Hf₃GeO₈ (space group Cm)
functional: PBE
computed min. direct gap: 3.898 eV

RuTiCN (space group P6₃mc)
functional: SCAN
computed electronic band gap: 0.0 eV

Ta (space group Im-3m)
functional: PBEsol
volume: 18 Å3/atom
experimental value: volume 18.06 Å³/atom (diffraction)

GeSi3 (space group Cm), +0.75% uniaxial strain along [100]
functional: HSE06@PBE
computed electronic band gap: 1.1 eV

Sr2ZrSnO6 (space group Amm2)
functional: rigid-ion Morse (force field)
remark: doubtful
volume: 14 Å3/atom

NiO, freestanding sheet, +1% in-plane biaxial strain
functional: PW91
density of states N(E) averaged over approximately EF ± 0.2 eV: 0.662 states/eV per atom
spin polarization near EF: -48.41 %
highest spin magnetic moment among all atomic sites: 0.977 μ_B

AgNi (space group P4/mmm)
functional: PBEsol
volume: 13 Å3/atom

HgZnSTe (space group P3m1), external pressure of 1.5 GPa
functional: SevenNet-0 (machine-learned potential)
lowest zone-center optical phonon frequency (negative if imaginary): 27.73 cm-1